Calculated properties

Task: estimate the r²SCAN result for KNd2CuS4 (Cmcm).
Answer: volume 24.7 Å³ per atom
As measured, KNd2CuS4 (Cmcm) has a volume of 24.27 Å³/atom (diffraction).

Q: What does HSE06 give for mercuric tungstate (HgWO4) (C2/c, no. 15)?
A: The volume is 14.0 Å³ per atom.
In the lab, it shows a volume of 13.47 Å³/atom (295 K, diffraction).

Q: What does r2SCAN+rVV10 give for CsNb3O8 (Cmcm, no. 63)?
A: The volume is 16.2 Å³ per atom.

Task: estimate the r2SCAN+D4 result for Ag6AsI3 (R-3c).
Answer: volume 27.9 Å³ per atom

Q: What does r²SCAN give for ordered Mg0.8Hg0.2O (R-3m, no. 166)?
A: The volume is 10.7 Å³ per atom.

Task: estimate the r²SCAN result for La2CBr (R-3m, no. 166).
Answer: volume 25.1 Å³ per atom

Q: What does PBE give for Fe3GaH (Pm-3m, no. 221)?
A: The volume is 10.0 Å³ per atom.

Task: estimate the r²SCAN result for Li3MnCuAs2 (Pnma).
Answer: volume 16.4 Å³ per atom

Task: estimate the r²SCAN result for Pd2PtH2 (Imm2, no. 44).
Answer: volume 10.5 Å³ per atom

Task: estimate the r2SCAN+rVV10 result for LiAcSb2Se (Cm, no. 8).
Answer: volume 27.0 Å³ per atom

Q: What does r²SCAN give for inverse spinel magnesium gallium oxide (Imma, no. 74)?
A: The volume is 10.1 Å³ per atom.

Task: estimate the r²SCAN result for vanadium dioxide fluoride (VO2F) (Cc, no. 9).
Answer: volume 12.2 Å³ per atom

Q: What does r2SCAN+rVV10 give for K2HfSe3 (C2/c, no. 15)?
A: The volume is 31.2 Å³ per atom.

Task: estimate the HSE06 result for zinc germanium dinitride (ZnGeN2) (C222, no. 21).
Answer: volume 11.3 Å³ per atom
In the lab, ZnGeN2 (Pna21) shows a volume of 11.40 Å³/atom (diffraction).

Task: estimate the r²SCAN result for MgNbNi2Sb2 (P-4m2, no. 115).
Answer: volume 18.0 Å³ per atom

Q: What does r²SCAN give for BaHgTiSe4 (Ama2)?
A: The volume is 30.4 Å³ per atom.

Task: estimate the r2SCAN+rVV10 result for LiCuTe2 (Pmm2, no. 25).
Answer: volume 23.4 Å³ per atom

Q: What does r2SCAN+rVV10 give for AgBrCl (C2/m, no. 12)?
A: The volume is 26.8 Å³ per atom.

Q: What does r2SCAN+rVV10 give for silicon(IV) oxide (SiO2) (P2_1, no. 4)?
A: The volume is 15.8 Å³ per atom.
In experiments on SiO2 (P3221), the volume is 12.55 Å³/atom (diffraction).

Task: estimate the r²SCAN result for Nb3As2Se5 (P42/mnm).
Answer: volume 19.2 Å³ per atom

Q: What does r²SCAN give for cubic perovskite cesium tribromogermanate?
A: The volume is 34.1 Å³ per atom.

Q: What does r2SCAN+rVV10 give for CuAg4Al8 (I4mm)?
A: The volume is 15.7 Å³ per atom.

Q: What does r²SCAN give for LuNi2Pb (Fm-3m, no. 225)?
A: The volume is 16.6 Å³ per atom.

Task: estimate the r²SCAN result for Sr4I5F3 (P-62m, no. 189).
Answer: volume 29.7 Å³ per atom